Ag2H3C6O4SCl (P21/c): calculated and measured properties

Volume. Calculations give 12.02 Å³/atom with r²SCAN+rVV10. Experiment gives 12.55 Å³/atom (295 K, diffraction).